Simulation summary

According to GGA-PBEsol, monoclinic Ge1 Si1 Sn2 in P2_1/m, no. 11 has an average volume per atom of 27.6 Å3/atom. At the r²SCAN level, tetragonal K1 Se2 Tl1 in I4/mcm, no. 140 shows an average volume per atom of 29.6 Å3/atom. According to HSE, monoclinic Ba5 S2 Se2 Te1 in Cm, no. 8 has an average volume per atom of 36.4 Å3/atom. According to WC, NbCoC2 in P4/mmm has an average volume per atom of 9.8 Å3/atom. At the PET-OMAD-S (machine-learned potential) level, trigonal Pt2 Rh1 Ru5 in P3m1, no. 156 shows an average volume per atom of 13.8 Å3/atom. According to PET-OMAD-S (machine-learned potential), rhombohedral Ba4 In1 Zn2 in R-3m, no. 166 has an average volume per atom of 38.2 Å3/atom. At the r²SCAN level, cubic Ag1 Mg2 Y1 in F-43m, no. 216 shows an average volume per atom of 22.2 Å3/atom. According to MACE-MPA-0+D3(BJ) (machine-learned potential), monoclinic Ga2 S1 Se1 Te1 in Cc, no. 9 has an average volume per atom of 26.0 Å3/atom. At the r2SCAN+SOC level, tetragonal Mo1 Pd4 W1 in P4/mmm, no. 123 shows an average volume per atom of 15.0 Å3/atom. At the r²SCAN level, Pt5Ag6 in C2/m shows an average volume per atom of 16.2 Å3/atom. According to GGA-PBEsol, tetragonal Ag3 Ga1 Sr1 in I4mm, no. 107 has an average volume per atom of 22.0 Å3/atom. At the EAM (force field) level, monoclinic Al2 Cu4 Ni1 in Cm, no. 8 shows an average volume per atom of 13.3 Å3/atom. When Ag3 Cs1 Se2 (C2/m) is measured, the volume is 26.02 Å³/atom (diffraction). According to GGA-PBEsol, monoclinic Ag3 Cs1 Se2 in C2/m, no. 12 has an average volume per atom of 25.0 Å3/atom. According to GGA-PBEsol, orthorhombic Cu2 In3 Ni2 in Fmm2, no. 42 has an average volume per atom of 14.8 Å3/atom. According to GGA-PBEsol, rhombohedral C1 Ge3 Si3 Sn1 in R3m, no. 160 has an average volume per atom of 19.8 Å3/atom. At the rev-vdW-DF2 level, Hf3SSe2Te3 in R3 shows an average volume per atom of 27.0 Å3/atom. At the r²SCAN level, MgBeSe2 in P3m1 shows an average volume per atom of 21.6 Å3/atom. At the r²SCAN level, orthorhombic Cu4 Mo1 Ni3 in Pmm2, no. 25 shows an average volume per atom of 11.7 Å3/atom. According to GGA-PBEsol, orthorhombic Al3 Co1 Cu2 Li2 Zr1 in Amm2, no. 38 has an average volume per atom of 14.3 Å3/atom. According to LDA, orthorhombic La2 O1 Se2 in Cmcm, no. 63 has an average volume per atom of 23.4 Å3/atom. Experiment gives Sb1 Sr2 (I4/mmm) a volume of 36.29 Å³/atom (diffraction). According to r²SCAN, tetragonal Sb1 Sr2 in I4/mmm, no. 139 has an average volume per atom of 37.6 Å3/atom. According to EAM (force field), trigonal Co2 Cu1 Ni3 in P-3m1, no. 164 has an average volume per atom of 11.1 Å3/atom. Measurements on MoTe2 (P63/mmc) find a volume of 24.96 Å³/atom (diffraction). At the rev-vdW-DF2 level, 3R-molybdenum ditelluride in R3m, no. 160 shows an average volume per atom of 25.5 Å3/atom. According to GGA-PBEsol, monoclinic Hg1 Mg7 S2 Te6 in Pm, no. 6 has an average volume per atom of 30.6 Å3/atom. According to PET-OMAD-S (machine-learned potential), rhombohedral Ir6 S3 Te1 in R3, no. 146 has an average volume per atom of 16.7 Å3/atom. According to r²SCAN, tetragonal Ag1 Cu1 In2 S4 in I-42m, no. 121 has an average volume per atom of 22.8 Å3/atom. At the SevenNet-0 (machine-learned potential) level, monoclinic Pd8 Ti1 V3 in C2/m, no. 12 shows an average volume per atom of 14.9 Å3/atom. At the GGA-PBEsol level, Ag3In2Sb2 in P-1 (remark: doubtful: the cells may differ in a second way, such as a distortion that only some of them made, so their differences needn't come from the stated change) shows an average volume per atom of 23.3 Å3/atom. At the r²SCAN level, orthorhombic As2 Ca1 Hg1 Sr1 in Cmc2_1, no. 36 shows an average volume per atom of 26.6 Å3/atom. According to GGA-PBEsol, Na2CdSiSe2S2 in C2 has an average volume per atom of 21.9 Å3/atom. In the lab, BAs (F-43m) shows a volume of 13.63 Å³/atom (diffraction). According to LAK, cubic boron arsenide in F-43m, no. 216 has an average volume per atom of 14.1 Å3/atom. At the GGA-PBEsol level, Zr4InGeN2 in P-6m2 shows an average volume per atom of 16.3 Å3/atom.